Calculated properties

With GW (G₀W₀@PBE), we obtain for rhombohedral Ga5P3As2 (space group R3m, no. 160) (-2.25% (0001) biaxial strain) a calculated band-gap energy of 1.54 eV. When unstrained GaAs0.4P0.6 (alloy, F-43m) is measured, the band gap is 2.1 eV (300 K).
With LDA, we obtain for rhombohedral PbGePBi (space group R3m, no. 160) a calculated band-gap energy of 0.00 eV.
With GGA-PBE, we obtain for tetragonal BaMoSb2 (space group I4/mmm, no. 139) (remark: doubtful) an average DOS within approximately ±0.2 eV of the Fermi level of 0.548 states/eV per atom.
Calculations on tetragonal ZnSn3O4 (space group I4mm, no. 107) (ε_[001] = +1%, uniaxial) with PBE+D3(BJ) yield a cell volume per atom of 17.2 A^3/atom.
With GGA-PBE, we obtain for monoclinic Ca2Ag3Ga3 (space group Pm, no. 6) (+1.5% (010) biaxial strain) an average DOS within approximately ±0.2 eV of the Fermi level of 0.480 states/eV per atom, an E_strain of 2.284 meV atom⁻¹ and a mean in-plane stress σ_∥ (positive = tensile) of 1.262 GPa.
Calculations on a sheet of BiSbSeTe2 (biaxially strained in plane by +1%) with HSE06@PBE (remark: doubtful) yield a VBM depth below vacuum of 5.25 eV.
Calculations on cubic CsNaMnH6 (space group F-43m, no. 216) with SCAN yield a largest atomic spin magnetic moment of 3.030 Bohr magnetons.
Calculations on BaZr2O5 (space group C2/m) with SevenNet-0+D3(BJ) (machine-learned potential) (remark: without LO-TO splitting) yield a highest phonon wavenumber at q = 0 (without LO–TO splitting) of 772 1/cm.
Calculations on tetragonal CsKHCl (space group P4mm, no. 99) with GGA-PBEsol yield a B_0 of 13 GPa.
Calculations on monoclinic Cd3CuSn2O8 (space group Pm, no. 6) with GGA-PBE (remark: doubtful: it includes the strain energy of another functional's geometry) yield a formation energy from the elements of -1.12 eV atom⁻¹.
Calculations on 4H-BaMnO3 (+3% (11-20) biaxial strain) with GGA-PBEsol (remark: not the ground state) yield a m_e* of 0.71 m_0.
Calculations on hexagonal LaCrGe3 (space group P63/mmc, no. 194) ((0001)-plane biaxial strain: -3%, cell clamped out of plane) with r²SCAN+rVV10 yield a calculated band-gap energy of 0.00 eV. Experimentally, unstrained LaCrGe3 (hexagonal, P63/mmc) has a band gap of 0 eV (metallic, no gap).
Calculations on trigonal InH3 (space group P-3m1, no. 164) (at 12 GPa) with LDA yield a DOS at E_F of 0.173 states/eV per atom and an average v_F of 8.287 10⁵ m/s.
Calculations on tetragonal KFeBr4 (space group P4/mmm, no. 123) with r²SCAN yield a cell volume per atom of 35.3 A^3/atom.
With PBE0@PBE, we obtain for trigonal CaMg2PBi (space group P3m1, no. 156) ((11-20)-plane biaxial strain: +3.6%, cell clamped out of plane) a calculated direct band gap of 1.485 eV.
Calculations on antiperovskite La3InN (space group Pm-3m, no. 221) (-1% (001) biaxial strain) with optB88-vdW yield a calculated band-gap energy of 0.00 eV.
Calculations on trigonal HfSnS3Se (space group P3m1, no. 156) with GGA-PBE (remark: doubtful: it includes the strain energy of another functional's geometry) yield a formation energy from the elements of -0.95 eV atom⁻¹.
With MACE-MPA-0 (machine-learned potential), we obtain for Ag3Cu3Sn2 (space group P-6m2) a Hill-averaged shear modulus G_H of 22.41 GPa, a Hill-averaged Young's modulus of 61.32 GPa, a stiffness matrix element C11 of 97.15 GPa, a stiffness matrix element C12 of 62.13 GPa, a stiffness matrix element C13 of 65.21 GPa and a stiffness matrix element C33 of 127.1 GPa.
With GGA-PBEsol, we obtain for rhombohedral MnNiTi2O6 (space group R3, no. 146) a magnetization M of 0.30 μ_B/atom.
With r²SCAN, we obtain for hexagonal Pt4GeV (space group P-6m2, no. 187) (-1.2% (0001) biaxial strain) an a-axis lattice constant of 4.302 Å, a unit-cell parameter c of 5.604 Å, a mass density of 16.71 g cm⁻³, an average nearest-neighbor distance of 2.563 Å, a min. V–1NN distance of 2.484 Å and a largest V–ligand distance in the first coordination shell of 2.832 Å.
Calculations on orthorhombic W2O3S3 (space group Cmm2, no. 35) (at 4 GPa) with GGA-PBE yield an average DOS within approximately ±0.2 eV of the Fermi level of 0.148 states/eV per atom.
With GGA-PBEsol, we obtain for tetragonal Zn2SeS (space group P-4m2, no. 115) (+1% (001) biaxial strain) (remark: without LO-TO splitting) a highest phonon wavenumber at q = 0 (without LO–TO splitting) of 280 1/cm.
Calculations on monoclinic Ta3PtSi4 (space group Pm, no. 6) with GGA-PBEsol yield a min. Pt–1NN distance of 2.379 Å and a largest Pt–ligand distance in the first coordination shell of 2.387 Å.
With PBE+D3(BJ), we obtain for orthorhombic NbW2MoS8 (space group Pmm2, no. 25) (-2% (010) biaxial strain) an a-axis lattice constant of 3.129 Å, a cell length b of 12.04 Å, a unit-cell parameter c of 5.427 Å, a mass density of 6.603 g cm⁻³, an average nearest-neighbor distance of 2.400 Å and a min. Mo–1NN distance of 2.396 Å.
With SevenNet-0 (machine-learned potential), we obtain for monoclinic GeCO4 (space group P2, no. 3) a formation energy from the elements of -1.26 eV atom⁻¹.
With GGA-PBEsol, we obtain for Sr2ZnWO6 (space group P21/c) (-0.75% uniaxial strain along [010]) a largest W–ligand distance in the first coordination shell of 1.926 Å and a mean lateral strain ε_lat of 0.228 %.
Calculations on trigonal W4SSe7 (space group P3m1, no. 156) (ε_[11-20] = -3%, uniaxial) with PBE+D3(BJ) yield a directionally averaged hole effective mass (harmonic mean) of 1.096 m_0, an E_strain of 12.12 meV atom⁻¹ and a tension-positive uniaxial stress of -6.803 GPa.
With GW (G₀W₀@PBE), we obtain for zinc-blende AlP a calculated band-gap energy of 2.38 eV. In experiments on it, the band gap is 2.42 eV (zincblende, 300 K, indirect).
With rev-vdW-DF2, we obtain for orthorhombic ZrWS2 (space group Pmm2, no. 25) (ε_[010] = -1%, uniaxial) (remark: doubtful) an E_strain of 1.224 meV atom⁻¹.
With r²SCAN, we obtain for hcp Cu a B_0 of 161 GPa. As measured, Cu (Fm-3m) has a bulk modulus of 140 GPa (cold-drawn).
Calculations on In3AlAs4 (space group P3m1) with GGA-PBEsol yield a cell volume per atom of 26.8 A^3/atom.
Calculations on monoclinic HfZrTi2S8 (space group C2/m, no. 12) with PET-OMAD-S (machine-learned potential) yield a B_0 of 45 GPa.